[r²SCAN] La₂Au₃AgAl₄ (space group P4̄m2), neutral lanthanum vacancy defect (VLa), 30-atom supercell: mean radial displacement of the defect's first coordination shell (positive outward) = -0.016 Å, largest host-atom relaxation distance = 0.083 Å
[r²SCAN+D3(BJ)] Mo3ReS4Se4 (space group Pmm2), neutral Se vacancy (next to 1 Mo and 2 Re), 24-atom cell: mean radial displacement of the defect's first coordination shell (positive outward) = -0.070 Å, largest host-atom relaxation distance = 0.146 Å
[GGA-PBEsol] NiIn2Te4 (space group I-4), neutral In vacancy (site 2 of 2), 35-atom cell: electronic density of states near the Fermi level (within about 0.4 eV) = 0.673 states/eV per atom
[BEEF-vdW] MnFeCoNi(112̄0) surface (space group P3m1), d_slab = 7.3 Å (remark: doubtful): total magnetic moment per atom = 1.0 μB per atom
[PET-MAD-S 1.6 (machine-learned potential)] Mg₂PdBi (space group P4/mmm), neutral palladium vacancy defect (VPd), 32-atom supercell, referenced to the pure elements: ΔEf = 1.6 eV
[r²SCAN+SOC] In₄Sn₅(010) surface (space group C2/m), d_slab = 7.2 Å: work function φ = 4.1 eV
[SCAN+rVV10] Y₄Ru₃Rh (space group P4/mmm), silver replacing ruthenium (AgRu) (site 2 of 3), substituted fraction x = 1/12: electronic density of states near the Fermi level (within about 0.4 eV) = 0.568 states/eV per atom
[HSE06] HfVGa (space group Imma), W substituting for V, 1 in 12: electronic density of states near the Fermi level (within about 0.4 eV) = 0.666 states/eV per atom
[GGA-PBEsol] RbTe (space group P-62m), Bi substituting for Te (site 2 of 2), 1 in 18: ΔE_sub = 1.4 eV
[WC] Ca2ZnGa6 (space group C2/m), (110) surface, 10.1 Å film (remark: doubtful: the cells may differ in a second way, such as a distortion that only some of them made, so their differences needn't come from the stated change): work function φ = 2.9 eV
[GGA-PBEsol] MgLaZn (space group P31m), gallium replacing zinc (GaZn) (next to 6 La and 3 Mg), substituted fraction x = 1/9: ΔE_sub = -0.8 eV
[GGA-PBEsol] Cd₄Zn₂S₃Te₃ (space group P3m1), indium replacing cadmium (InCd) (site 2 of 4), substituted fraction x = 1/12 (remark: doubtful: the moment doesn't fit the electron count, so bands are partly filled on this k-mesh): theoretical energy gap between occupied and unoccupied states = 0.000 eV
[revTPSS] Mg₆In₂Ga (space group P6̄2m), zinc replacing indium (ZnIn), substituted fraction x = 1/6 (remark: doubtful): electronic density of states near the Fermi level (within about 0.4 eV) = 0.320 states/eV per atom
[r²SCAN+SOC] CdGa4Sb4Se (space group Cm), Te substituting for Sb (site 2 of 4), 1 in 12 (remark: doubtful: it includes the strain energy of another functional's geometry): ΔE_sub = 0.4 eV
[LDA] InGaSb₂ (space group Pmn2₁) (remark: doubtful: it includes the strain energy of another functional's geometry): ΔEf = -0.1 eV atom⁻¹
[LDA] RhSbSe₄ (space group C2/m), 2D sheet, 4L: theoretical Eg^dir = 0.875 eV
[r²SCAN] Ba₂SnBi₂ (space group Cmc2₁): volume = 41 Å3/atom
[HSE06] MgZn₂S₂Te(100) surface (space group Imm2), d_slab = 10.0 Å: electron affinity (EA) = 3.2 eV
[EV93] wurtzite GaAs (space group P6₃mc), tungsten replacing gallium (WGa), substituted fraction x = 1/24: net spin magnetisation per cell = 1.003 μ_B, largest on-site spin moment = 0.713 μ_B
[MACE-MPA-0 (machine-learned potential)] modified spinel Zn₂SiO₄, arsenic replacing oxygen (AsO) (site 1 of 4), substituted fraction x = 1/16: ΔE_sub = 7.4 eV
[WC] CaPd₂PAs(100) surface (space group I4mm), d_slab = 6.3 Å: work function φ = 3.8 eV
[B3PW91] alpha-PbO2-type GeO₂ (space group Pbcn), cobalt replacing germanium (CoGe), substituted fraction x = 1/8 (remark: doubtful: the run may have ended in a false, metastable or unconverged electronic or spin state): theoretical maximum gap around the Fermi energy = 2.086 eV, theoretical energy gap between occupied and unoccupied states = 2.086 eV, net spin magnetisation per cell = 1 μ_B, largest on-site spin moment = 0.894 μ_B; vs experimental value: undoped GeO2 (rutile, P42/mnm): band gap 4.68 eV (10 K, optical absorption)
[PET-OMat-S (machine-learned potential)] Y₃Sc₂In₂N₇ (space group R3m), neutral indium on the scandium site (InSc) (site 1 of 2), 42-atom supercell, referenced to the pure elements: ΔEf = 4.3 eV
[PBEsol+DMFT] Cu2Sb-type MnAlGe (space group P4/nmm): largest paramagnetic-state d-shell local moment at long times = 1.843 μ_B, maximum instantaneous local moment of a d shell = 2.509 μ_B